At the PET-MAD-S 1.6 (machine-learned potential) level, RbGaF3 [P-1] shows a volume per atom of 19.0 Å³/atom.

According to GGA-PBEsol, monoclinic Ga$_5$AlN$_3$Sb$_3$ [Cm] has a volume per atom of 18.2 Å³/atom.

According to HSE12s, tetragonal Ba$_{12}$AlZn$_2$ [I4/m] has a volume per atom of 53.1 Å³/atom.

According to GGA-PBEsol, monoclinic La$_3$Al$_4$Sn$_2$ [C2/m] has a volume per atom of 25.4 Å³/atom.

According to GGA-PBEsol, tetragonal TiMn$_2$Cd [P4/mmm] (remark: doubtful) has a volume per atom of 14.4 Å³/atom.

According to GGA-PBEsol, trigonal Zn$_2$InSb$_2$ [P$\bar{3}$m1] has a volume per atom of 24.3 Å³/atom.

At the GGA-PBEsol level, orthorhombic VIn$_2$Ga$_2$ [Fmmm] shows a volume per atom of 21.5 Å³/atom.

At the r²SCAN level, tetragonal BaAgPb$_6$ [P4/mmm] shows a volume per atom of 33.6 Å³/atom.

According to r²SCAN, orthorhombic MnFe$_2$Co$_2$ [Fmmm] has a volume per atom of 12.0 Å³/atom.

At the MACE-MPA-0 (machine-learned potential) level, cubic RhPdAgIn [F$\bar{4}$3m] shows a volume per atom of 16.8 Å³/atom.

At the GGA-PBEsol level, Y3CBi [P4/mbm] shows a volume per atom of 22.9 Å³/atom.

According to r²SCAN+D3(BJ)-ATM, rhombohedral Al$_3$B$_2$As$_5$ [R3m] has a volume per atom of 19.1 Å³/atom.

At the HSE level, monoclinic Sc$_4$AsTe$_2$Se$_2$ [C2/m] shows a volume per atom of 24.4 Å³/atom.

According to GGA-PBEsol, tetragonal V$_4$Rh$_5$ [I4/mmm] has a volume per atom of 13.3 Å³/atom.

At the HSE level, orthorhombic Sc$_6$Ru$_5$ [Immm] shows a volume per atom of 17.7 Å³/atom.

At the rVV10 level, rhombohedral HfZr$_2$S$_6$ [R$\bar{3}$] shows a volume per atom of 22.9 Å³/atom.

At the GGA-PBEsol level, rhombohedral ordered AlAs$_{0.4}$Sb$_{0.6}$ [R3m] shows a volume per atom of 26.6 Å³/atom.

At the GGA-PBEsol level, orthorhombic ordered Cd$_{0.6}$Hg$_{0.4}$S [Imm2] shows a volume per atom of 25.1 Å³/atom.

According to HSE, cubic CuAgB$_2$C$_8$N$_8$ [F$\bar{4}$3m] has a volume per atom of 17.7 Å³/atom.

At the r²SCAN level, monoclinic ordered Ba$_{1.5}$Sr$_{1.25}$Ca$_{0.25}$Mg [C2/m] shows a volume per atom of 49.5 Å³/atom.

At the HSE level, monoclinic BaPbHfZrO$_6$ [Cm] shows a volume per atom of 14.5 Å³/atom.

According to HSE, monoclinic Cu$_3$Au$_2$Sn [C2] has a volume per atom of 15.6 Å³/atom.

According to LDA, orthorhombic Ru$_2$BC$_3$ [Fmm2] has a volume per atom of 8.5 Å³/atom.

According to SevenNet-l3i5+D3(BJ) (machine-learned potential), monoclinic Sc$_6$AlN$_7$ [C2/m] has a volume per atom of 10.8 Å³/atom.

According to r²SCAN+SOC, rhombohedral Mo$_2$C [R$\bar{3}$m] has a volume per atom of 12.4 Å³/atom.

According to r²SCAN, tetragonal Ti$_3$Ni$_2$Zn [P4/mmm] has a volume per atom of 14.0 Å³/atom.

According to r²SCAN, tetragonal Co$_5$CuGa$_4$ [P4/mmm] (remark: doubtful) has a volume per atom of 11.6 Å³/atom.

According to GGA-PBEsol, hexagonal NiCo$_2$Ge$_2$ [P$\bar{6}$m2] (remark: not the ground state) has a volume per atom of 12.5 Å³/atom.

According to r²SCAN, La3RhIn3Sn2 [P-62m] has a volume per atom of 26.9 Å³/atom.

According to r²SCAN+rVV10, orthorhombic Fr$_2$Ni$_3$Te$_4$ [Fmmm] has a volume per atom of 31.5 Å³/atom.

At the GGA-PBEsol level, hexagonal Sc$_2$SnN [P6$_3$/mmc] shows a volume per atom of 16.5 Å³/atom.

Experiment gives FeTe2 (Pnnm) a volume of 21.44 Å³/atom (diffraction). According to r²SCAN, pyrite-type FeTe$_2$ [Pa$\bar{3}$] has a volume per atom of 20.6 Å³/atom.